Simulation summary

* AlCoCu (P3m1): MACE-MPA-0 (machine-learned potential) (remark: without LO-TO splitting) highest Γ-point phonon frequency 284 cm^-1
* Be2Cd3S4Te (I-4m2), (100)-oriented surface, 7.7 Å thin film: DFT (PBEsol) IP 4.4 eV
* C54 Si2Ti, (001)-oriented surface, 12.7 Å thin film: r2SCAN meta-GGA near-Fermi-level density of states (DOS, window half-width ≈ 0.2 eV) 0.518 states/eV per atom
* Nb5TaW6 (Cm): DFT (PBE) near-Fermi-level density of states (DOS, window half-width ≈ 0.4 eV) 0.682 states/eV per atom, NbW–TaW mixing energy (Amm2 endmembers as reference) -0.139 meV atom⁻¹
* Al2TeSe (R3m), sheet, 2 layers: PBE+D3(BJ) avg. NN distance r_NN 2.548 angstrom, separation of the outermost nuclei along the surface normal 13.43 angstrom, avg. interlayer spacing 8.550 angstrom
* MoMn (Cmmm): DFT (PBEsol) total magnetic moment per atom 0.7 μ_B/atom
* BiIn, (100) slab, with a thickness of about 10 Å: r2SCAN meta-GGA near-Fermi-level density of states (DOS, window half-width ≈ 0.2 eV) 0.321 states/eV per atom
* SrPbZrTiO6 (Pmm2): MACE-MPA-0+D3(BJ) (machine-learned potential) (remark: doubtful: the cell and its end members may not have kept one structure) SrPbTi2O6–SrPbZr2O6 mixing energy (P4mm endmembers as reference) 3.940 meV atom⁻¹
* Bi2Sb2Se3Te3 (Cm), (010)-oriented surface, 8.4 Å thin film: DFT (PBE) E_vac − E_CBM 4.1 eV
* Br6Cs2PbSn (P4/mmm): DFT (PBEsol) cell parameter a 5.809 angstrom, lattice parameter c 11.63 angstrom, density 4.532 g/cm^3, avg. NN distance r_NN 3.130 angstrom, average distance d_avg from Br to the 2 nearest atoms 2.906 angstrom
* O4TiZr (Pmn21), (100)-oriented surface, 5.8 Å thin film: PBE+U calculated band gap 4.3 eV; vs experimental value: bulk O4TiZr (alloy, Pbcn): band gap = 3.65 eV (diffuse reflectance at room temperature)
* diamond cubic Si (Fd-3m), (110) surface, 5.8 Å film, hydrogen-capped: HSE06 hybrid DFT calculated band gap 2.2 eV; vs experimental value: bulk Si (crystalline, Fd-3m): band gap = 1.1 eV
* Mg2O4SnZn (I4mm), (110)-oriented surface, 6.5 Å thin film: DFT (PBE) IP 4.2 eV
* TiMoAlC (P-3m1), (11-20) surface, 6.0 Å film: DFT (PBEsol) work function φ 3.7 eV
* MoPt2, (001) slab, with a thickness of about 12 Å: DFT (PBE) near-Fermi-level density of states (DOS, window half-width ≈ 0.2 eV) 0.833 states/eV per atom
* willemite-II N4Si3 (I-43d), Bi-for-Si substitution, 1 in every 12 substituted: PBE0 (remark: doubtful: the moment doesn't fit the electron count, so bands are partly filled on this k-mesh) calculated max. energy gap near E_F 1.751 eV, calculated occupied-unoccupied gap 0.000 eV, net magnetic moment of the simulation cell (spin only) 0.743 μ_B, largest on-site spin moment 0.116 μ_B; vs experimental value: undoped N4Si3 (amorphous): band gap = 4.8 eV (photoelectron spectroscopy)
* GeO4Si (P21/c), (001)-oriented surface, 9.4 Å thin film: HSE06@PBE calculated band gap 4.4 eV
* Sn2Si4CGe5 (P1), neutral Ge interstitial, 24-atom cell: r2SCAN meta-GGA maximum host-atom displacement 0.526 angstrom
* CaGaO6SrTa (I-4): DFT (PBEsol) formation enthalpy -2.9 eV atom⁻¹
* HfO2 (Pca21), neutral H interstitial, supercell of 24 atoms, under oxygen-rich conditions: DFT (PBEsol) formation energy 2.6 eV
* Co2HfSi2 (I4/mmm), In-for-Si substitution, 10% In substitution: DFT (PBEsol) near-Fermi-level density of states (DOS, window half-width ≈ 0.4 eV) 0.589 states/eV per atom
* L12 TaIr3 (Pm-3m): optB88-vdW near-Fermi-level density of states (DOS, window half-width ≈ 0.2 eV) 0.376 states/eV per atom, average Fermi velocity 6.116 10⁵ m/s
* BeBr2 (Ibam): PBE+D3(BJ) static ε_r 4
* HfScZr2Cu4Si8 (I4mm): DFT-LDA (remark: doubtful: it includes the strain energy of another functional's geometry) formation enthalpy -0.5 eV atom⁻¹
* Co2GaLiO4 (C2/m): DFT (PBEsol) formation enthalpy -1.1 eV atom⁻¹
* Pd, (111) slab, with a thickness of about 9 Å: DFT (PBEsol) near-Fermi-level density of states (DOS, window half-width ≈ 0.2 eV) 2.224 states/eV per atom
* In2CO (P3m1): DFT (PBE) (remark: doubtful) near-Fermi-level density of states (DOS, window half-width ≈ 0.4 eV) 0.177 states/eV per atom
* NbS2Sn (P63/mmc), neutral missing Sn atom, 32-atom host supercell: DFT (PBEsol) near-Fermi-level density of states (DOS, window half-width ≈ 0.4 eV) 0.411 states/eV per atom
* Al6LuTh (P-6m2), neutral He interstitial, 24-atom host supercell: DFT (PBEsol) near-Fermi-level density of states (DOS, window half-width ≈ 0.4 eV) 0.404 states/eV per atom
* Cl2LaLuO2 (Imma): RPBE (remark: doubtful) harmonic mean of the directional hole effective masses 1.724 mₑ
* MgO, Cl-for-O substitution, 1 in every 16 substituted: DFT-LDA (remark: doubtful) net magnetic moment of the simulation cell (spin only) 0.005 μ_B, largest on-site spin moment 0.000 μ_B
* IrMo3O8 (P2/m): r2SCAN meta-GGA mean atomic volume 11 Å³ per atom